Computed values

With MS1, we obtain for the orthorhombic ScAsTe (010) surface [Pnma] (3.9 Å film) a work function of 4.72 eV.

With SCAN, we obtain for the hexagonal MgPbSSe (11-20) surface [P-6m2] (4.0 Å film) an ionization energy of 5.58 eV.

With HSE, we obtain for the tetragonal YSc2N3 (001) surface [P4/nmm] (13.8 Å film) an electron affinity of 2.07 eV.

With SOGGA, we obtain for the Si_As defect in trigonal Sc3AsS2 [P-3m1] (1 in 4) a substitution energy of 1.37 eV.

With rev-vdW-DF2, we obtain for the neutral V_Se defect (site 2 of 2) in monoclinic Cd2ZnS2Se [Cm] (24-atom cell) a calculated widest gap near the Fermi level of 1.247 eV and a calculated gap between filled and empty levels of 1.247 eV.

Calculations on Sc3Ru2Pt [P4/mmm] with HSEsol yield a density of states within about 0.2 eV of the Fermi level of 0.362 states/eV per atom.

Calculations on orthorhombic Ba3SrPBr5 [Imm2] with GGA-PBEsol yield a volume of 36.8 Å³ per atom.

Calculations on tetragonal ordered LaSe0.8S0.2 [I4/mmm] with GGA-PBEsol yield a volume of 26.7 Å³ per atom.

With WC, we obtain for full-Heusler Co2MnGa a magnetic moment of 1.02 μB per atom. Measurements on it find a saturation moment per atom of 1 μB (L21 full Heusler, single crystal, SQUID magnetometry).

Calculations on the monoclinic HfWS4 (100) surface [P21] (11.3 Å film) with HSEsol (remark: doubtful: the gap is so narrow that the bands may be crossed or inverted) yield a calculated band gap of 0.08 eV.

With r²SCAN, we obtain for a neutral Pd vacancy in PdCu [R-3m] (32-atom cell) a density of states within about 0.4 eV of the Fermi level of 0.506 states/eV per atom.

Calculations on tetragonal ordered InAs0.2Sb0.8 [I-4] with GGA-PBEsol yield an elastic constant C44 of 27.80 GPa, a Poisson's ratio (Hill average) of 0.297, a Vickers hardness (empirical estimate) of 3.194 GPa, a longitudinal speed of sound in a polycrystal of 3.593 km/s, a transverse speed of sound in a polycrystal of 1.931 km/s and an elastic Debye temperature of 199.6 K.

With rev-vdW-DF2, we obtain for Mo3RuCN [C2] a density of states within about 0.4 eV of the Fermi level of 0.670 states/eV per atom.

With PET-MAD-S 1.6 (machine-learned potential), we obtain for the Heusler ScPd2Al (110) surface (4.5 Å film) a surface energy of 1.35 J/m².

With PET-MAD-S 1.6 (machine-learned potential), we obtain for Ba substituting for Rb in Rb2Cu2ZrS4 [P-1] (1 in 6) a substitution energy of -1.25 eV.

With GAM, we obtain for the S_Br defect in monoclinic HPbSeBr [C2/m] (1 in 6) (remark: doubtful: it includes the strain energy of another functional's geometry) a substitution energy of 2.21 eV.